First-principles data

1. TaVO₅ [Pnma]: PBEsol a 11.91 Å, length of lattice vector b 5.557 Å, cell length c 6.987 Å [observed: a = 11.86, b = 5.516, c = 6.928 Å (diffraction, on the paper's own axes)]
2. InNbSe₂Te₂ [P2/m], Cl_{Te}, 1 out of 8: PBE+D3(BJ) a 6.147 Å, length of lattice vector b 3.744 Å, cell length c 6.880 Å, ⟨d⟩ from the doped site to its 3 NNs 2.785 Å, change in cell volume per atom 0.961 %
3. TiSnS₄ [P3̄m1], (0001) biaxial strain, ε∥ = -0.8%: PBE+D3(BJ) a 3.503 Å, cell length c 11.41 Å
4. B2 CaCd: PBEsol a 3.769 Å, mass per unit volume 4.728 g/cm3, mean nearest-neighbor separation 3.264 Å, closest atom–atom distance 3.264 Å [observed: a = 3.83 Å (bcc)]
5. TaWTe₄ [P6̄m2]: rev-vdW-DF2 a 3.604 Å, cell length c 13.96 Å
6. GaAlAs₂ [Cm]: r2SCAN a 14.88 Å, length of lattice vector b 4.003 Å, cell length c 6.923 Å, mass per unit volume 4.484 g/cm3, mean nearest-neighbor separation 2.453 Å, cell angle beta (conventional cell) 117.7 degrees
7. TiNbB₂ [Amm2], Zr_{Ti}, 1 out of 7: r2SCAN a 3.110 Å, length of lattice vector b 3.309 Å, cell length c 8.714 Å, ⟨d⟩ from the doped site to its 7 NNs 2.475 Å, change in cell volume per atom 1.932 %
8. Cu₂ZnSnS₄ [I4̄2m]: r2SCAN a 5.406 Å, cell length c 10.84 Å [observed: a = 5.433, c = 10.837 Å (powder X-ray diffraction)]
9. NaAlGe [P4/nmm]: r2SCAN a 4.141 Å, cell length c 7.340 Å, mass per unit volume 3.235 g/cm3, mean nearest-neighbor separation 2.772 Å, closest atom–atom distance 2.599 Å [observed: a = 4.164, c = 7.427 Å (diffraction)]
10. Au₂P₃ [C2/m], As_{P} (3-fold site), doped with 8.33% arsenic: r2SCAN a 5.899 Å, length of lattice vector b 14.49 Å, cell length c 4.770 Å, ⟨d⟩ from the doped site to its 3 NNs 2.368 Å, change in cell volume per atom 1.204 %
11. Ni2Al5 [P63/mmc], Ag substituting for Ni (9-fold site), 1 in 8: r2SCAN a 7.905 Å, cell length c 7.394 Å, ⟨d⟩ from the doped site to its 9 NNs 2.581 Å, change in cell volume per atom 3.329 %
12. Sr₂ZrTiO₆ [I4/m]: PBE a 5.681 Å, cell length c 8.154 Å, mass per unit volume 5.178 g/cm3, mean nearest-neighbor separation 2.122 Å, closest atom–atom distance 1.980 Å
13. ZrOS [P213]: PBE a 5.743 Å, mass per unit volume 4.883 g/cm3, mean nearest-neighbor separation 2.260 Å, closest atom–atom distance 2.096 Å [observed: a = 5.701 Å (single crystal, 295 K, single-crystal X-ray diffraction), density = 4.87 g/cm³ (cubic)]
14. VGeO4 [Cmmm]: PBEsol a 6.323 Å, length of lattice vector b 6.361 Å, cell length c 2.852 Å, mass per unit volume 5.430 g/cm3, mean nearest-neighbor separation 1.895 Å, closest atom–atom distance 1.884 Å
15. InGa₂N₃ [R3], O_{N} (site 3 of 4), doped with 8.33% oxygen: PBE a 5.823 Å, cell length c 16.37 Å, ⟨d⟩ from the doped site to its 4 NNs 2.155 Å, change in cell volume per atom 1.612 %
16. CdZnSn2O6 [R3]: PBE a 5.469 Å, cell length c 14.69 Å, mass per unit volume 6.694 g/cm3, mean nearest-neighbor separation 2.082 Å, average nearest-neighbor distance around Sn (CN = 6) 2.109 Å
17. CaFe2P2, (101) film, about 7 Å thick: PBE (remark: doubtful) a 3.829 Å, length of lattice vector b 10.64 Å, mean nearest-neighbor separation 2.324 Å, z_max − z_min of the atomic positions 6.136 Å
18. ZrSnS₂Se₂ [P3m1], Sb_{Sn}, 1 out of 4: PBE+D3(BJ) a 3.711 Å, cell length c 11.89 Å, ⟨d⟩ from the doped site to its 6 NNs 2.651 Å, change in cell volume per atom 0.367 %
19. wurtzite SiGe [P63mc]: r2SCAN a 3.904 Å, cell length c 6.452 Å, mass per unit volume 3.928 g/cm3, mean nearest-neighbor separation 2.396 Å, shortest distance between non-H atoms 2.396 Å
20. Na₄IrO₄ [I4/m]: PBEsol a 7.096 Å, cell length c 4.704 Å, mass per unit volume 4.882 g/cm3, mean nearest-neighbor separation 2.083 Å, closest atom–atom distance 1.910 Å [observed: a = 7.184, c = 4.725 Å (tetragonal, 300 K, powder XRD)]
21. In₄N₃P [Pmm2], Hg_{In} (next to 4 N), doped with 25% mercury: r2SCAN a 3.585 Å, length of lattice vector b 7.529 Å, cell length c 5.429 Å, ⟨d⟩ from the doped site to its 4 NNs 2.335 Å, change in cell volume per atom 3.144 %
22. Fe₄Pt₅Ni₇ [Cmm2]: PBEsol a 7.242 Å, length of lattice vector b 7.415 Å, cell length c 7.331 Å, mass per unit volume 13.58 g/cm3, mean nearest-neighbor separation 2.526 Å, average nearest-neighbor distance around Fe (CN = 12) 2.592 Å
23. tetragonal PbTiO₃: PBE a 3.842 Å, cell length c 4.759 Å, mass per unit volume 7.163 g/cm3, mean nearest-neighbor separation 1.993 Å, average Ti nearest-neighbor distance 1.747 Å [observed: a = 3.897 Å (tetragonal perovskite, ceramic, X-ray diffraction), density = 7.9 g/cm³ (single crystal)]
24. Ga₂SeS [P3m1], Zn_{Ga} (site 4 of 8), doped with 12.5% zinc: PBE+D3(BJ) a 3.704 Å, cell length c 30.87 Å, ⟨d⟩ from the doped site to its 4 NNs 2.402 Å, change in cell volume per atom -1.033 %
25. Sr₄Te₃S [Pm3̄m]: r2SCAN a 6.567 Å
26. HfZr4TiN6 [Cm], Se substituting for N (site 4 of 6), 16.7% Se: r2SCAN a 12.90 Å, length of lattice vector b 3.210 Å, cell length c 7.941 Å, ⟨d⟩ from the doped site to its 6 NNs 2.565 Å, change in cell volume per atom 12.02 %
27. InGaSe₂ [P3̄m1]: r²SCAN+D3(BJ) a 3.879 Å, cell length c 16.58 Å
28. NbW₂CrP₂ [P4mm]: PBE a 3.182 Å, cell length c 8.660 Å
29. Ga3Al3N5P [P3m1]: r2SCAN a 3.248 Å, cell length c 16.08 Å
30. In₃GaSe₃S, ultrathin sheet: PBE a 3.971 Å, length of lattice vector b 6.888 Å, z_max − z_min of the atomic positions 5.404 Å
31. ZrVMnOs [F4̄3m]: PBE a 6.200 Å, mass per unit volume 10.80 g/cm3, mean nearest-neighbor separation 2.684 Å, closest atom–atom distance 2.684 Å
32. PtNi₃Si₄ [P4mm]: PBE a 3.239 Å, cell length c 9.591 Å